1. triclinic La2Ta2(TeO4)(PO4)4(SO4) [P1]: HSEsol volume 15.9 Å³ per atom
2. triclinic RbCuTe3 [P-1]: r²SCAN volume 33.8 Å³ per atom
3. SrRu2Sb2 [I4/mmm]: GGA-PBEsol volume 22.1 Å³ per atom
4. tetragonal ZrCuSn2 [P4/nmm]: r²SCAN volume 20.1 Å³ per atom
5. triclinic La10Bi8O27 [P1]: HSE volume 18.2 Å³ per atom
6. rhombohedral LaThCo4 [R3m]: r²SCAN volume 16.4 Å³ per atom
7. orthorhombic Pb2Pa2O7 [Cmmm]: r²SCAN volume 15.5 Å³ per atom
8. U2TcN2 [I4/mmm]: r²SCAN volume 14.8 Å³ per atom
9. hexagonal CaAl3 [P63/mmc]: r²SCAN volume 21.0 Å³ per atom
10. monoclinic Ca7Ag16ZnSe16 [C2]: r2SCANh volume 23.0 Å³ per atom
11. K2ZnGeTe4 [I-42m]: r²SCAN volume 32.6 Å³ per atom
12. orthorhombic SiAs2: r2SCAN+rVV10 volume 23.3 Å³ per atom [observed: SiAs2 (Pa-3): volume = 18.21 Å³/atom (diffraction)]
13. AuAl31O48 [R3]: PBE0 volume 8.6 Å³ per atom
14. orthorhombic In3SbS2 [Pmn21]: r2SCAN+rVV10 volume 24.6 Å³ per atom
15. orthorhombic CdSiAsP [I212121]: r2SCAN+rVV10 volume 22.3 Å³ per atom
16. Sc3TcGa2 [Cmmm]: r²SCAN volume 18.1 Å³ per atom
17. tetragonal BiTh2N2 [I4/mmm]: r²SCAN volume 23.4 Å³ per atom [observed: volume = 22.62 Å³/atom (diffraction)]
18. P2S7 [P-1]: r2SCAN+rVV10 volume 23.9 Å³ per atom
19. orthorhombic LiBiMgO4 [Imma]: r²SCAN volume 12.0 Å³ per atom
20. rhombohedral Ac2SnI2 [R-3m]: r²SCAN volume 46.1 Å³ per atom
21. orthorhombic Zr3N4 [Pnma]: HSE volume 11.7 Å³ per atom [observed: Zr3N4 (I-43d): volume = 10.94 Å³/atom (diffraction)]
22. monoclinic Zn2NiSeO6 [C2/c]: r2SCAN+U volume 10.5 Å³ per atom
23. rhombohedral Zr7GeV16O56 [R-3]: r²SCAN volume 16.9 Å³ per atom
24. orthorhombic TiNb2C [Cmmm]: r2SCAN+rVV10 volume 15.0 Å³ per atom
25. cubic GeSb4S8 [F-43m]: r2SCAN+rVV10 volume 26.0 Å³ per atom
26. orthorhombic Sr3InP3 [Pnma]: r²SCAN volume 27.8 Å³ per atom [observed: volume = 27.47 Å³/atom (diffraction)]
27. Mn2CoGe3 [Cmmm]: r²SCAN volume 14.8 Å³ per atom
28. monoclinic Rb2KYF6: r²SCAN volume 19.7 Å³ per atom
29. monoclinic NbNi4Rh [Cm]: r²SCAN volume 12.2 Å³ per atom
30. rhombohedral Cs4MgCl6 [R-3c]: r2SCAN+rVV10 volume 34.3 Å³ per atom
31. monoclinic BaAs2O6 [C2/c]: r²SCAN volume 14.2 Å³ per atom
32. diopside (CaMgSi2O6) [C2/c]: r2SCAN+U volume 11.0 Å³ per atom [observed: volume = 10.97 Å³/atom (diffraction)]